First-principles data

rhombohedral La2MgSiO6 in R-3, #148
functional: r2SCAN
mass density: 6.40 g cm⁻³
energy above the convex hull of competing phases: 40 meV/atom
cohesive energy: 6.56 eV atom⁻¹

monoclinic ScHf7W4C12 in Pm, #6
functional: r2SCAN
total magnetic moment per atom: 0.0 Bohr magnetons per atom

alpha-tetraselenium tetranitride, (20-1) surface
functional: r²SCAN+rVV10
γ_surf: 0.2 J/m^2

cristobalite-type phosphorus oxynitride in I212121, #24
functional: r2SCAN
ΔEf: -1.3 eV atom⁻¹
observed: PON (alloy, I-42d): formation enthalpy -371.7 kJ/mol (298 K, high-temperature solution calorimetry in sodium molybdate melt)

monoclinic RbKCuVTe4 in P2/c, #13
functional: r²SCAN+rVV10
total magnetic moment per atom: 0.0 Bohr magnetons per atom

rhombohedral TlAsS2 in R-3, #148
functional: HSE06
total magnetic moment per atom: 0.0 Bohr magnetons per atom

ilmenite-type ZnGeO3 in R-3
functional: r²SCAN+U, scaled to measurement
Eem(Mn²⁺) from r²SCAN+U: 1.88 eV

orthorhombic ferric oxide in Imm2, #44, (100) surface
functional: r2SCAN
ionization energy: 6.2 eV
observed: Fe2O3 (hematite (alpha, corundum type), R-3c): ionisation energy 6.6 eV (film, photoelectron spectroscopy)

orthorhombic Sc2GeO5 in Pnnm, #58
functional: HSE06
ΔEf: -3.0 eV atom⁻¹

Sc2Si in Pnma
functional: r2SCAN
calculated electronic band gap: 0.0 eV

trigonal CaAg2Te2 in P-3m1, #164, neutral vacant calcium site, Ca-rich
functional: r²SCAN+rVV10
E_form: 4.4 eV

rhombohedral Ti2CCl2 in R-3m, #166
functional: r²SCAN+rVV10
barrier height for layer gliding: 1.18 meV/Å^2
sliding barrier ΔE_slide (larger value if there are two inequivalent gaps): 1.18 meV/Å^2

hexagonal Co2Zr9S6 in P-62m, #189
functional: r2SCAN
bulk modulus K: 84 GPa

monoclinic KMg2V4Si8O24 in C2/m, #12
functional: r2SCAN
ΔEf: -2.9 eV atom⁻¹

triclinic Cs3RbTlAl3S8 in P-1, #2
functional: r2SCAN
ΔEf: -1.4 eV atom⁻¹

monoclinic Pb5Sn5Se9S in Cm, #8
functional: vdW-DF3-opt2
atomic volume: 28 A^3/atom